DFT results

Compound  Space group  System  Functional  Result  expt.
C54 TiSi2  Fddd  -  r2SCAN meta-GGA  V/N 14 Å³ per atom  volume = 14.14 Å³/atom (diffraction)
WMoSe4  -  sheet, +2.25% uniaxial strain in its plane, at right angles to a shortest lattice vector, other dimensions held  Stillinger-Weber (force field)  E_strain 5.759 meV atom⁻¹; σ2D (uniaxial, tensile positive) 2.575 N/m  -
Ge2Si  Imm2  at 8 GPa  PET-MAD-S 1.6 (machine-learned potential)  lowest zone-center optical phonon frequency (negative if imaginary) 83.87 cm^-1  -
CaCd2Sb2  P-3m1  -  DFT (PBEsol)  lowest zone-center optical phonon frequency (negative if imaginary) 43.58 cm^-1  -